| compound | space group | system | functional | remark | highest-frequency Γ mode without LO–TO splitting [cm^-1] | observed |
|---|---|---|---|---|---|---|
| Cs₂HgTe₂ | I4/mmm, No. 139 | - | DFT (PBEsol) | without LO-TO splitting | 209 | - |
| SnS2 | Pbca | - | DFT (r2SCAN) | without LO-TO splitting | 355 | SnS2 (P-3m1): highest zone-centre phonon = 339 cm⁻¹ (single crystal, room-temperature far-infrared reflectivity) |
| tantalum(IV) selenide | R-3m, No. 166 | - | DFT-LDA | without LO-TO splitting | 271 | - |
| Cd4Hg3S6Se | R3m | at 2 GPa | Stillinger-Weber (force field) | without LO-TO splitting | 386 | - |